First-principles data

Cu4 Sb4 Sr1 (space group I4/m, no. 87), in the SrAu$_{4}$Sb$_{4}$ lattice; DFT (PBEsol); average nearest-neighbour interatomic distance 2.649 Å; average nearest-neighbor distance at the 4-coordinate Cu site 2.686 Å
Be6 Cd1 Hg1 Se8 (space group F$\bar{4}$3m, no. 216); MACE-MPA-0 (machine-learned potential); min. optical phonon freq. at Γ (imag. as negative) 50.66 cm-1
GdCuGe (space group P63/mmc); PET-OMat-S (machine-learned potential); C44 54.87 GPa; Hill-averaged Poisson ratio 0.237; speed of sound (longitudinal, polycrystalline) 4.259 km/s; polycrystalline transverse sound velocity 2.500 km/s; Debye temperature (elastic) 305.2 K
As1 K1 Sn1 (space group P6$_{3}$mc, no. 186), under biaxial strain of +2% in the (10$\bar{1}$0) plane; HSE06@PBE; calculated min. direct gap 0.642 eV
Ag2 Ba1 Ga3 (space group P6/mmm, no. 191); PET-OMAD-S (machine-learned potential); ΔE$_{f}$ -0.28 eV/atom
CsRbCdFeH6 (space group P3m1), on the lattice of CsRbMgFeH6; DFT-LDA; calculated min. direct gap 1.304 eV
Cd1 Hg1 Se1 Te1 (space group Pmm2, no. 25), under biaxial strain of +2% in the (010) plane; vdW-DF2; calculated band gap E$_{g}$ 0.00 eV
manganese dioxide (MnO$_{2}$) (space group Pnnm, no. 58), under biaxial strain of +1.5% in the (001) plane; DFT (PBEsol); D(E) averaged from about 0.2 eV below to about 0.2 eV above E$_{F}$ 0.262 states/eV per atom; max. atomic spin moment m$_{s}$ 2.429 μB; energy difference ΔE with respect to the unstrained lattice 5.194 meV atom⁻¹; average in-plane stress (σ$_{xx}$ + σ$_{yy}$)/2 (tensile > 0) 6.338 GPa [measured: unstrained MnO2 (P42/mnm): ordered moment 2.34 μB (for Mn)]
BaPbSn2O6 (space group Amm2), +1% biaxial strain in the (001) plane; AM05; conduction-band effective mass 0.42 m₀
Bi1 K1 O6 Sn2 (space group R3, no. 146); BEEF-vdW; average volume per atom 14.3 A^3/atom
Co1 Cu6 Ni1 (space group Cmmm, no. 65); r2SCAN meta-GGA; ΔE$_{f}$ 0.08 eV/atom
Mg6GeO8 (space group Fm-3m), -0.8% biaxial strain in the (001) plane; BLYP; conduction-band effective mass 0.38 m₀
Al3 In2 N8 Y3 (space group P2/m, no. 10); r2SCAN meta-GGA; average volume per atom 12.2 A^3/atom
rock-salt yttrium monoselenide, +1.6% uniaxial deformation along [001]; DFT-LDA; D(E) averaged from about 0.2 eV below to about 0.2 eV above E$_{F}$ 0.485 states/eV per atom; average Fermi velocity 8.499 10⁵ m/s; energy difference ΔE with respect to the unstrained lattice 3.769 meV atom⁻¹; uniaxial normal stress (compression negative) 3.302 GPa
CoPO (space group P213); HSE06 hybrid DFT; average volume per atom 10.3 A^3/atom
Heusler MnCu$_{2}$Sb; WC; magnetization M 0.97 μB/atom
Heusler TiNi2Ga (space group Fm-3m); LDA (VWN); D(E) averaged from about 0.2 eV below to about 0.2 eV above E$_{F}$ 0.841 states/eV per atom; average Fermi velocity 2.860 10⁵ m/s
Co4 In1 Pt5 (space group P4/mmm, no. 123); DFT (PBEsol); ρ 16.00 g/cc; average nearest-neighbour interatomic distance 2.632 Å; cell length a 2.732 Å; c-axis lattice parameter 18.44 Å; average nearest-neighbor distance at the 12-coordinate In site 2.824 Å
K2NiF4-type strontium orthostannate (space group I4/mmm, no. 139), -1% uniaxial deformation along [110]; PET-OMAD-S (machine-learned potential); average volume per atom 14.7 A^3/atom
Ir1 Mo2 O6 (space group P$\bar{3}$m1, no. 164); r2SCAN meta-GGA (remark: not the ground state); magnetization M 0.44 μB/atom
As2 O8 Pb1 Ti1 (space group C2/m, no. 12), under biaxial strain of +3% in the (010) plane; HSE06 hybrid DFT; average volume per atom 14.9 A^3/atom
Ni1 Pt7 (space group I4/mmm, no. 139); SevenNet-l3i5 (machine-learned potential) (remark: not the ground state); K$_{0}$ 248 GPa
Na1 Sb1 Se2 (space group R$\bar{3}$m, no. 166); DFT (PBEsol); calculated band gap E$_{g}$ 0.58 eV [measured: Na1 Sb1 Se2 (Fm-3m): band gap 1.3 eV (298 K, approximate)]
Fe1 O4 Zn3 (space group Amm2, no. 38), uud spin arrangement; DFT (PBEsol); average nearest-neighbour interatomic distance 1.952 Å